Calculated properties

Compound, Space group, Method, Remark, Result, experiment
BeSe2O5, "P-1, #2", HSE06, -, theoretical Eg (direct) 4.81 eV; theoretical band gap with SOC 4.76 eV, -
SnCrGaO6, "P42nm, #102", HSE06, -, theoretical Eg (direct) 1.34 eV, -
MoLi2O3, "C2/m, #12", HSE06, -, theoretical Eg (direct) 1.50 eV, -
monoclinic K1.5Na0.5CrO4, -, r²SCAN, -, theoretical Eg (direct) 3.31 eV, -
PdSrGeO5, "C2/c, #15", HSE06, -, theoretical Eg (direct) 1.50 eV; theoretical band gap with SOC 1.46 eV; theoretical SOC-corrected minimum direct gap 1.52 eV, -
Cd2ScSbO6, R3, r²SCAN, -, theoretical Eg (direct) 2.64 eV; theoretical band gap with SOC 2.63 eV, -
C16H32N8O4PtS4, "P-1, #2", HSE06, -, theoretical Eg (direct) 3.59 eV; theoretical band gap with SOC 3.62 eV; theoretical SOC-corrected minimum direct gap 3.62 eV, -
RhBa4AsI2, "P2/m, #10", HSE06, -, theoretical Eg (direct) 1.51 eV; theoretical band gap with SOC 1.21 eV; theoretical SOC-corrected minimum direct gap 1.51 eV, -
BeBaS2, "Ama2, #40", HSE06, -, theoretical Eg (direct) 3.91 eV; theoretical band gap with SOC 3.76 eV, -
Nb6PbCs2Cl18, "R-3, #148", HSE06, -, theoretical Eg (direct) 1.62 eV; theoretical band gap with SOC 1.55 eV; theoretical SOC-corrected minimum direct gap 1.59 eV, -
SrAcAlS4, P21/m, HSE06, -, theoretical Eg (direct) 3.10 eV; theoretical band gap with SOC 2.86 eV; theoretical SOC-corrected minimum direct gap 3.10 eV, -
CrHoO4F, "C2/m, #12", HSE06, 4f levels left out, theoretical Eg (direct) 3.94 eV, -
β-TaLi3O4, -, HSE06, -, theoretical Eg (direct) 6.32 eV; theoretical band gap with SOC 6.21 eV; theoretical SOC-corrected minimum direct gap 6.28 eV, smallest direct gap = 4.85 eV (diffuse reflectance)
InY2SbO7, "Imma, #74", GW (G0W0 from r2SCAN), -, theoretical Eg (direct) 4.60 eV; Z_VBM 0.78; QP renormalization factor Z_CBM 0.83; theoretical band gap with SOC 4.61 eV; theoretical SOC-corrected minimum direct gap 4.61 eV, "InY2SbO7 (pyrochlore, Fd-3m): optical gap = 2.62 eV"
C10H20N2O8, "Pc, #7", HSE06, -, theoretical Eg (direct) 6.53 eV; theoretical band gap with SOC 6.53 eV, -
Zr2MgO5, "Cmcm, #63", HSE06, -, theoretical Eg (direct) 6.17 eV; theoretical band gap with SOC 6.04 eV, -